Crystal  Space group  System  Functional  Remark  Mean atomic volume [A^3/atom]  lab value
C8H10N2O3  Cc, monoclinic  at 8 GPa  DFT-LDA  -  6.7  C8H10N2O3 (Cc) at ambient pressure: volume = 10.17 Å³/atom (223 K, diffraction)
Mn2Ga2Se5  P-3m1, trigonal  -  BEEF-vdW  not the ground state  24.9  -
IrCuC4  Cmmm, orthorhombic  -  DFT (r2SCAN)  -  10.8  -
NbV2Si  Ama2, orthorhombic  -  DFT (PBEsol)  -  13.8  -